PET-MAD-S 1.6 (machine-learned potential) gives a sheet of gallium sulfide GaS (biaxial in-plane strain ε = +3%) an energy difference ΔE with respect to the unstrained lattice of 17.25 meV per atom and an average in-plane stress σ2D (+ tensile, − compressive) of 3.031 N/m.

optB88-vdW gives the tantalum chromium nitride TaCrN2 [Imm2] an atomic volume of 9.7 Å³ per atom.

DFT-PBE gives ordered Hf0.2Zr0.8O2 [I4/m] ((100) biaxial strain, ε = +1%) an energy difference ΔE with respect to the unstrained lattice of 3.178 meV per atom and an average in-plane normal stress (+ tensile, − compressive) of 4.519 GPa.

DFT-PBEsol gives MgAlCH [P4/mmm] (+1.5% strain along [110], no Poisson relaxation) an average nearest-neighbor distance of 2.137 Å, a shortest center-to-vertex distance in the Al coordination polyhedron of 2.137 Å and a largest Al–ligand distance in the first coordination shell of 2.169 Å.

DFT-PBEsol gives C4HfSi3 [P3m1] (at the lattice parameters of TiSi3C4) a calculated band gap of 0.84 eV.

DFT-r2SCAN gives alpha-O5V2 ((100) biaxial strain, ε = +3%) a length of lattice vector a of 3.481 Å, a cell length b of 11.94 Å, a lattice parameter c of 4.402 Å, a ρ_calc of 3.303 g/cc, an average nearest-neighbor distance of 1.694 Å and a shortest center-to-vertex distance in the O coordination polyhedron of 1.589 Å. As measured, O5V2 (alpha, orthorhombic layered, Pmmn) has a = 11.512, b = 4.371, c = 3.564 Å (Pmnm setting, X-ray diffraction, on the paper's own axes). As measured, unstrained O5V2 (Pmmn) has a density of 3.35 g/cm³ (298 K).

MACE-MPA-0 (machine-learned potential) gives the Fe-Al compound Fe3Al [Pm-3m] (external pressure of 12 GPa) an atomic volume of 11.2 Å³ per atom.

DFT-r2SCAN gives Mo2SSe3 [P3m1] (+2.4% uniaxial strain along [0001]) a directionally averaged hole effective mass (harmonic mean) of 1.289 m_e.

DFT-PBE predicts that the copper phosphide Cu3P [P-3m1] has an atomic volume of 12.9 Å³ per atom. In experiments on it, the volume is 13.03 Å³/atom (diffraction).

DFT-PBEsol predicts that ordered W0.5Mo0.5O3 [Pmm2] ((010) biaxial strain, ε = +2%) has an average in-plane normal stress (+ tensile, − compressive) of 6.573 GPa.

PBE+SOC predicts that Ge5Sn3 [P3m1] has a density of states N(E) averaged over approximately EF ± 0.2 eV of 0.050 states/eV per atom.

r²SCAN+rVV10 gives the silver gallium oxide AgGaO2 [P4/mmm] a density of states N(E) averaged over approximately EF ± 0.2 eV of 0.404 states/eV per atom and an average electron speed at the Fermi level of 1.513 10⁵ m/s.

PET-MAD-S 1.6 (machine-learned potential) gives In2PSb [R3m] a second-order elastic constant C44 of 20.90 GPa.

DFT-PBEsol predicts that AlTaO4 [C2/m] has a directionally averaged hole effective mass (harmonic mean) of 2.721 m_e.

WC gives VPt3 [Pm-3m] a density of states N(E) averaged over approximately EF ± 0.2 eV of 1.135 states/eV per atom, a spin polarization ratio near the Fermi energy of 72.43 % and a largest local magnetic moment (spin contribution) of 1.424 μ_B. Experiment gives VPt3 (phase not stated) an ordered moment of 1 μB (for V, 1.7 K, atomically ordered).

r²SCAN+D3(BJ) predicts that WMo3S6Se2 [Cm] (+1.5% biaxial strain in the (100) plane) has a length of lattice vector a of 25.52 Å, a cell length b of 3.249 Å, a lattice parameter c of 5.624 Å, a ρ_calc of 5.989 g/cc, an average nearest-neighbor distance of 2.430 Å and a shortest center-to-vertex distance in the W coordination polyhedron of 2.408 Å.

DFT-PBEsol predicts that ordered MgS0.75Te0.25 [P3m1] has a calculated lowest direct band-gap energy E_dir of 1.204 eV.

DFT (LDA) predicts that ordered InSb0.75P0.25 [P-43m] (-1.5% uniaxial strain parallel to [110]) has a ρ_calc of 5.736 g/cc, an average nearest-neighbor distance of 2.648 Å, a shortest center-to-vertex distance in the Sb coordination polyhedron of 2.763 Å, a largest Sb–ligand distance in the first coordination shell of 2.775 Å and a mean ε_trans of 0.443 %.

DFT-PBEsol gives the gallium phosphide GaP [R-3m] a lowest ω_opt(Γ) (< 0 if imaginary) of 75.16 cm-1.

DFT-PBEsol gives the silver tantalum antimonide AgTa2Sb3 [P-4m2] (remark: without LO-TO splitting) a maximum zone-center phonon frequency (no LO-TO splitting) of 208 cm-1.

rSCAN gives TiIrRu2Si4 [Pm] (remark: doubtful: it includes the strain energy of another functional's geometry) a formation energy of -0.47 eV/atom.

DFT-PBE predicts that the Ru-Co compound Ru4Co3 [R3] (external pressure of 10 GPa) (remark: doubtful) has a density of states N(E) averaged over approximately EF ± 0.2 eV of 1.342 states/eV per atom.

DFT-PBEsol gives moganite (SiO2) [C2/c] (-1% uniaxial strain along [001]) an electron band mass of 0.50 m_e. In the lab, SiO2 (amorphous) shows an electron mass of 0.5 m_e (film, tunnelling effective mass, thermally grown thin oxide, Fowler-Nordheim tunnelling).

DFT-PBEsol predicts that Al2Ga4N3Sb3 [Cm] has an atomic volume of 18.1 Å³ per atom.